Simulation summary

HSE06+D3(BJ) gives HfZrPt2Se4Te4 (Cm) a volume of 23.6 Å³ per atom. DFT (r2SCAN) gives ZnCdSSe (#160) (-3% uniaxial strain along [0001]) a volume of 23.7 Å³ per atom. rev-vdW-DF2 predicts that Al2Ga2As3Sb (#5) has a volume of 25.2 Å³ per atom. DFT (r2SCAN) predicts that open-framework Si (Si24) (+0.8% uniaxial strain along [010]) has a volume of 21.8 Å³ per atom. In the lab, unstrained Si (Fd-3m) shows a volume of 20.02 Å³/atom (diffraction). GFN1-xTB (tight binding) gives 8H-SiC (#186) a volume of 11.3 Å³ per atom. When SiC (P63mc) is measured, the volume is 10.34 Å³/atom (8-layer polytype, diffraction). vdW-DF3-opt1 gives MgYAlPb2 (P3m1) a volume of 26.9 Å³ per atom. hybrid DFT (HSE06) gives Y4CaBaO8 (#216) a volume of 16.6 Å³ per atom. PET-MAD-S 1.6+D3(BJ) (machine-learned potential) predicts that HgCdSe2 (#8) (+1.5% biaxial strain in the (001) plane) has a volume of 29.1 Å³ per atom. vdW-DF-cx gives MoNbSe3Te (#156) a volume of 22.3 Å³ per atom. WC predicts that AlPt3 (#187) has a volume of 14.9 Å³ per atom. PBEsol+SOC gives HfMgSe3 (#148) a volume of 23.4 Å³ per atom. hybrid DFT (HSE06) gives Ba2MgTe2F2 (P-4m2) a volume of 28.3 Å³ per atom. DFT (PBEsol) gives Mg4SSe2Te (P-4m2) a volume of 26.8 Å³ per atom. SevenNet-0 (machine-learned potential) gives AuLa2LiO2Te2 (#115) a volume of 22.3 Å³ per atom. MS-PBEl gives Cu3AgPt (#8) a volume of 13.4 Å³ per atom. MS0 predicts that VYOSe2 (#12) has a volume of 18.2 Å³ per atom.